Computed values

SevenNet-0 (machine-learned potential) gives CuSbOS (R3m) a cell volume per atom of 19 Å^3/atom.

DFT (PBEsol) gives Hf2CN (R-3m) ([0001] axis strained uniaxially by +0.75%) a cell volume per atom of 12 Å^3/atom.

MACE-MPA-0 (machine-learned potential) gives La2CuVO6 (P4/mmm) a cell volume per atom of 12 Å^3/atom.

rev-vdW-DF2 predicts that TaWSSe3 (P3m1) has a cell volume per atom of 21 Å^3/atom.

DFT (PBE) predicts that Ba2PbSnO6 (P4/mmm) has a cell volume per atom of 16 Å^3/atom.

DFT (PBE) gives delafossite YCuO2 (R-3m) ([0001] axis strained uniaxially by +0.5%) a cell volume per atom of 16 Å^3/atom.

DFT (PBEsol) predicts that spinel cadmium aluminum sulfide has a cell volume per atom of 19 Å^3/atom. In the lab, CdAl2S4 (I-4) shows a volume of 22.82 Å³/atom (diffraction).

r2SCAN+D3(BJ) predicts that GeI4 (germanium(IV) iodide) (P-43m) (remark: doubtful) has a cell volume per atom of 45 Å^3/atom. Measurements on GeI4 (Pa-3) find a volume of 42.02 Å³/atom (diffraction).